1. CsPbCO3F (space group P-6m2), +0.5% biaxial strain in the (0001) plane: PBEsol+SOC energy relative to the unstrained cell 0.264 meV/atom, mean in-plane stress, positive in tension 0.481 GPa
2. Ga₂B₄N₃P₃ (space group C222), on the lattice of Al2B4N3P3: HSE06 calculated band gap 1.04 eV
3. ScInBiO₂ (space group I4mm), +2.4% biaxial strain in the (001) plane, other dimensions held: r2SCAN mean distance to the nearest neighbour 2.369 Å, shortest distance from Bi to its first shell of neighbours 3.389 Å, longest distance from Bi to its first shell of neighbours 3.839 Å
4. InSbSeTe2 (space group C2/m): r²SCAN+D3(BJ) volume 30.4 Å³ per atom
5. W₂TaMo₃ (space group Cmm2): WC calculated band gap 0.00 eV
6. Sc₂AuAl₃ (space group R3̄m): MACE-MPA-0 (machine-learned potential) elastic constant C44 65.76 GPa, Poisson's ratio (Hill average) 0.248, longitudinal speed of sound in a polycrystal 5.906 km/s, transverse speed of sound in a polycrystal 3.420 km/s, elastic Debye temperature 431.0 K
7. CoC₂N₂S₂ (space group C2/m), at 2 GPa: r²SCAN+rVV10 largest spin moment on one atom 2.458 μB; vs measured: CoC2N2S2 (C2/m) at ambient pressure: ordered moment = 3.018 μB (for Co, 1.5 K, powder neutron diffraction)
8. Te (space group P3₁21), +0.5% uniaxial strain along [0001]: PBEsol+D3(BJ) (remark: doubtful: it relaxed to a cell whose proportions differ from the given one's by over 8%) volume 30.9 Å³ per atom; vs measured: unstrained Te (P3121): volume = 33.94 Å³/atom (diffraction)
9. rock-salt TaC (space group Fm3̄m), -1.5% uniaxial strain along [111]: N12 lowest optical phonon at the zone centre (negative if imaginary) 598.8 cm⁻¹
10. Zr₂TaNbGe₂ (space group P4̄m2): HSE06 formation energy -0.79 eV per atom
11. AlB₂ (space group P6/mmm): PET-OMAD-S (machine-learned potential) volume 8.5 Å³ per atom
12. ZnTlAlSeTe3 (space group P1): HSE06 calculated smallest direct gap 1.270 eV
13. AgGa₃As₂Se₂ (space group P4̄m2): PET-OMAD-S (machine-learned potential) formation energy -0.35 eV per atom
14. TaRu3B (space group Pm-3m): SevenNet-0 (machine-learned potential) formation energy -0.31 eV per atom
15. Re2N (space group P63/mmc): PBEsol calculated band gap 0.00 eV
16. B20 MnGe: HSE06 (remark: doubtful) lowest optical phonon at the zone centre (negative if imaginary) 45.49 cm⁻¹